DFT results

When a sheet of CrCl3 (C2/m) (2 layers) is calculated with SCAN, the total magnetic moment per atom is 0.75 Bohr magnetons per atom. When a neutral Pb-site vacancy (site 4 of 5) in ordered PbHf₀.₂Ti₀.₈O₃ (Cm) (25-atom cell) is calculated with DFT (r2SCAN), the average outward movement of the atoms coordinating the defect site is 0.067 Å and the largest host-atom relaxation distance is 0.210 Å. When the (11-20) surface of Si2GeSn (R3m) (4.1 Å film, hydrogen-capped) is calculated with DFT-PBEsol, the conduction band minimum below the vacuum level is 3.06 eV. When ordered Sn₀.₅Si₀.₃₇₅Ge₀.₁₂₅O₂ (Pmm2) is calculated with HSE06@PBE, the calculated VBM–CBM gap is 3.52 eV. We ran DFT-PBEsol on the (001) surface plane of alpha-cristobalite SiO₂ (P4₁2₁2) (15.8 Å film) and found that its mean nearest-neighbour distance is 1.603 Å, its extent of the slab's atomic coordinates along the surface normal is 14.86 Å and its closest atom–atom distance is 1.519 Å. We ran DFT (LDA) on NbMoSSe3 (P3m1) (remark: doubtful) and found that its density of states N(E) averaged over approximately EF ± 0.4 eV is 0.378 states/eV per atom. When the (010) surface of NaNO2 (Imm2) (8.2 Å film) is calculated with HSE06@PBE, the conduction band minimum below the vacuum level is 3.75 eV. When the (110) surface plane of CdTe (4.6 Å film) is calculated with HSE06@PBE, the conduction band minimum below the vacuum level is 3.06 eV. When CdTe (F-43m) is measured, the electron affinity is 4.28 eV. When the (010) surface plane of GaAl₂Sb₃ (Cm) (6.5 Å film) is calculated with DFT-PBE (remark: doubtful), the E_vac − EF is 4.76 eV. When the (110) surface plane of beta-LiPb (9.9 Å film) is calculated with r2SCAN+D3(BJ), the calculated VBM–CBM gap is 0.00 eV. When a (110) film of PtAl (about 13 Å thick) is calculated with DFT-PBEsol, the E_vac − EF is 4.84 eV. We ran HSE06@PBE on the (100) surface plane of orthorhombic ZnGeN₂ (8.2 Å film) and found that its calculated direct band gap is 2.400 eV. Experimentally, bulk ZnGeN2 (Pna21) has a band gap of 3.2 eV (powder, diffuse reflectance at room temperature).